| crystal | symmetry | theory | remark | formation energy [eV atom⁻¹] | experiment |
|---|---|---|---|---|---|
| rhombohedral CoMnTi₂Sb₂ | R3m | BEEF-vdW | - | -0.35 | - |
| HfGeW2Si2 | Amm2 | optB88-vdW | doubtful: it includes the strain energy of another functional's geometry | 0.19 | - |
| monoclinic Al₃GaTlO₈ | Cm | r²SCAN | - | -2.35 | - |
| monoclinic PtNiGe₂ | P2₁/m | HSE | - | -0.35 | - |
| CuP2CrSe6 | C2 | rev-vdW-DF2 | - | -0.19 | - |
| orthorhombic PtFe₈Pd | Cmmm | r²SCAN | doubtful: it includes the strain energy of another functional's geometry | -0.01 | - |
| hexagonal SnV₄C₂Se | P6̄m2 | GGA-PBEsol | - | -0.55 | - |
| K2TeAt6 | I4/m | GGA-PBEsol | - | -0.80 | - |
| orthorhombic ordered GeSe₀.₅Te₀.₅ | Pmn2₁ | rev-vdW-DF2 | - | -0.14 | - |
| Sc4ZnC2Pb | P-6m2 | r²SCAN | - | -0.63 | - |
| Li5AgO4 | C2/m | SCAN | doubtful: it includes the strain energy of another functional's geometry | -1.71 | - |
| monoclinic CdAg₂SiSe₂Te₂ | Pm | PET-OMat-S (machine-learned potential) | - | -0.26 | - |
| cubic Fe₄MnTi | F4̄3m | vdW-DF2 | doubtful | -0.12 | - |
| hexagonal AlAuNb | P6₃/mmc | r²SCAN | - | -0.33 | - |
| InGa5Sb3As3 | Pmm2 | SCAN | doubtful: it includes the strain energy of another functional's geometry | -0.23 | - |
| cubic Cd₇Pd₃ | Im3̄m | r²SCAN | - | -0.20 | - |
| rhombohedral BiSb₂Te₄ | R3̄m | r2SCAN+rVV10 | - | -0.10 | - |
| tetragonal Al₂RhRu₂Ta | P4mm | SG4 | - | -0.69 | - |
| Ta2NbMoSe8 | Pmm2 | PET-OMat-S (machine-learned potential) | doubtful: it includes the strain energy of another functional's geometry | -0.77 | - |
| tetragonal TiAlAgO₄ | I4̄ | r²SCAN | - | -2.55 | - |
| tetragonal Zn₄PbSe₅ | I4/mmm | MACE-MPA-0 (machine-learned potential) | - | -0.37 | - |
| tetragonal Al₂YLaO₆ | P4/mmm | MACE-MPA-0 (machine-learned potential) | - | -3.40 | - |
| Sr6CSeCl6 | P4/mmm | r²SCAN | - | -2.08 | - |
| rhombohedral ZrTe₂ | R3̄m | PET-OMAD-S (machine-learned potential) | doubtful: it includes the strain energy of another functional's geometry | -0.87 | ZrTe2 (P-3m1): formation enthalpy = -294.1 kJ/mol (powder, 298.15 K, fluorine combustion calorimetry) |